Simulation summary

* HfSi5C4Ge2 (space group Pmm2): PET-MAD-S 1.6 (machine-learned potential) volume 14.2 Å³/atom
* GaIn3Sb3As (space group Amm2): DFT (PBE) volume 33.6 Å³/atom
* ScCsCl4 (space group R-3m): DFT (PBEsol) volume 28.4 Å³/atom
* rutile TiO2 (space group P42/mnm), at 12 gigapascals: DFT (PBEsol) volume 9.9 Å³/atom; vs lab value: TiO2 (P42/mnm) at ambient pressure: volume 10.39 Å³/atom (300 K, diffraction)
* NbMoN2 (space group Cm): DFT (PBEsol) volume 10.2 Å³/atom
* AuAgO (space group Cmme): PET-OMAD-S (machine-learned potential) volume 17.1 Å³/atom
* HfCaO2F2 (space group R3m): DFT (PBE) volume 12.6 Å³/atom
* ZnHgSeTe (space group R3m): DFT (PBE) volume 29.9 Å³/atom
* Cr4Nd2Si5 (space group Ibam): DFT (PBE) volume 15.6 Å³/atom
* HfTa2Nb2C5 (space group Imm2): PET-OMAD-S (machine-learned potential) volume 11.2 Å³/atom
* Ni2CoRuGe4 (space group Pm): DFT (PBEsol) volume 13.4 Å³/atom
* Ga2AlN3 (space group P3m1), +0.75% biaxial strain in the (0001) plane: SevenNet-l3i5+D3(BJ) (machine-learned potential) volume 11.2 Å³/atom
* BiLi (space group P4/mmm): PBE+D3 volume 23.0 Å³/atom
* TiLu2LaO6 (space group P3m1): DFT (PBE) volume 13.0 Å³/atom
* VSr2InO6 (space group P4/mmm): PET-MAD-S 1.6 (machine-learned potential) volume 12.8 Å³/atom
* Nb3Hf5 (space group Pm), at 10 gigapascals: DFT-LDA volume 18.2 Å³/atom